Task: estimate the PET-MAD-S 1.6 (machine-learned potential) result for wolframite-type GaNbO4.
Answer: mean atomic volume 10.6 Å3/atom
As measured, GaNbO4 (C2) has a volume of 12.59 Å³/atom (diffraction).

Task: estimate the SevenNet-l3i5 (machine-learned potential) result for Ca2Sn3As in Cm.
Answer: mean atomic volume 27.5 Å3/atom

Task: estimate the PBEsol result for MgGaNO in Pca21.
Answer: lowest optical-branch frequency at the BZ center (negative for an imaginary mode) 132.7 1/cm, direction-averaged optical dielectric constant 4.414 and directionally averaged long-wavelength refractive index 2.101

Task: estimate the r²SCAN result for Sn4S2SeTe in R3m (remark: doubtful: it includes the strain energy of another functional's geometry).
Answer: ΔHf -0.34 eV per atom

Q: What does r2SCAN+SOC give for Al2 Ge1 N4 Zn1 in I-42m?
A: The calculated VBM–CBM gap is 3.37 eV.

Q: What does MS0 give for Al1 Lu1 O1 Y2 in P4/mmm (at 15 GPa)?
A: The calculated VBM–CBM gap is 0.00 eV.

Task: estimate the PBEsol result for Al2 N4 Sc1 Y1 in P2/m.
Answer: K0 214 GPa

Q: What does r²SCAN give for thortveitite-type Cd2V2O7?
A: The θD from elastic constants is 348.9 K.

Task: estimate the rVV10 result for S4 Se4 Sn3 Ta1 in P3m1.
Answer: mean atomic volume 25.5 Å3/atom

Task: estimate the MACE-MPA-0 (machine-learned potential) result for rock-salt CrN in Fm-3m.
Answer: highest zone-center phonon frequency of the computed cell 369.1 1/cm

Task: estimate the LDA result for CaRuGa2 in P4/mmm.
Answer: average DOS within approximately ±0.2 eV of the Fermi level 0.333 states/eV per atom and average electron speed at the Fermi level 5.026 10⁵ m/s

Q: What does PET-MAD-S 1.6 (machine-learned potential) give for Au2 Mg1 Sc1 in P63/mmc?
A: The lowest optical-branch frequency at the BZ center (negative for an imaginary mode) is 41.69 1/cm.